Compound & Symmetry & Method & Result & lab value \\
\hline
Ca6Sc2O9 & P-3m1 & HSE06 & calculated minimum direct energy gap 5.88 eV & - \\
KYMgGe2Se6 & P312 & HSE06 & calculated minimum direct energy gap 2.80 eV; calculated band gap in the presence of spin-orbit coupling 2.67 eV & - \\
KCuZrS3 & Cmcm & HSE06 & calculated minimum direct energy gap 1.52 eV; calculated band gap in the presence of spin-orbit coupling 1.48 eV & band gap 1.4 eV (powder, diffuse reflectance), optical gap 1.4 eV (at an unstated temperature, by diffuse reflectance, on a powder) \\
TlAcW2O8 & I-4 & HSE06 & calculated minimum direct energy gap 4.32 eV; calculated band gap in the presence of spin-orbit coupling 4.05 eV & - \\
Na$_{2}$Si$_{5}$O$_{11}$ & Cmc2$_{1}$ & HSE06 & calculated minimum direct energy gap 6.78 eV & - \\
GeSClF & Pna2$_{1}$ & HSE06 & calculated minimum direct energy gap 4.99 eV; calculated band gap in the presence of spin-orbit coupling 4.88 eV; ρ 2.00 g/cm³; energy above the convex hull of competing phases 1 meV/atom & - \\
orthorhombic ZnSnN$_{2}$ & Pna2$_{1}$ & HSE06 & calculated minimum direct energy gap 1.33 eV & - \\
Ag$_{4}$Bi$_{2}$O$_{5}$ & Pnna & HSE06 & calculated minimum direct energy gap 2.91 eV & - \\
SiH & P$\bar{3}$m1 & HSE06 & calculated minimum direct energy gap 2.92 eV & - \\
Sr$_{3}$Ta$_{4}$O$_{12}$F$_{2}$ & R$\bar{3}$m & HSE06 & calculated minimum direct energy gap 5.26 eV & - \\
In$_{2}$SnO$_{5}$ & Pnma & HSE06 & calculated minimum direct energy gap 2.71 eV; calculated band gap in the presence of spin-orbit coupling 2.56 eV; ρ 7.11 g/cm³; energy above the convex hull of competing phases 84 meV/atom & - \\
NaGaSi$_{2}$N$_{4}$ & I$\bar{4}$ & HSE06 & calculated minimum direct energy gap 4.64 eV; calculated band gap in the presence of spin-orbit coupling 4.12 eV; ρ 4.03 g/cm³; energy above the convex hull of competing phases 160 meV/atom & - \\
LiAl$_{2}$AsS$_{2}$ & I$\bar{4}$m2 & HSE06 & calculated minimum direct energy gap 2.82 eV & - \\
Ag$_{2}$HgGeTeS$_{3}$ & Cm & HSE06 & calculated minimum direct energy gap 0.88 eV; calculated band gap in the presence of spin-orbit coupling 0.80 eV & - \\
Al$_{2}$BiSb & I$\bar{4}$2d & HSE06 & calculated minimum direct energy gap 1.27 eV; calculated band gap in the presence of spin-orbit coupling 0.85 eV & - \\
Ac$_{2}$Si$_{2}$S$_{7}$ & P2$_{1}$/c & HSE06 & calculated minimum direct energy gap 3.67 eV; calculated band gap in the presence of spin-orbit coupling 3.64 eV & - \\